How well do first-principles methods describe hexagonal Ta5Si3?

Band gap
- calculated, revPBE: 0.00 eV
- calculated, RPBE: 0.00 eV
- calculated, PBE: 0.00 eV
- calculated, LAK: 0.00 eV
- calculated, r²SCAN+rVV10: 0.00 eV
- calculated, PBEsol: 0.00 eV
- calculated, r²SCAN: 0.00 eV
- calculated, WC: 0.00 eV
- calculated, LDA: 0.00 eV
- calculated, optB86b-vdW: 0.00 eV
- calculated, PW91: 0.00 eV
- expt.: 0 eV (hexagonal, metallic, no gap)

Density
- calculated, PBEsol: 13.03 g/cm³
- calculated, r²SCAN: 12.9 g/cm³
- calculated, PBE: 12.7 g/cm³
- expt.: 13.06 g/cm³ (hexagonal, theoretical density)

Lattice constant c
- calculated, PBE: 5.271 Å
- calculated, r²SCAN: 5.242 Å
- calculated, PBEsol: 5.22 Å
- expt.: 5.23 Å (D8_8)
- expt.: 5.225 Å
- expt.: 5.215 Å (Mn5Si3 type)

Lattice constant a
- calculated, PBEsol: 7.464 Å
- calculated, PBE: 7.52 Å
- calculated, r²SCAN: 7.497 Å
- expt.: 7.459 Å (Mn5Si3 type)
- expt.: 7.474 Å (hexagonal)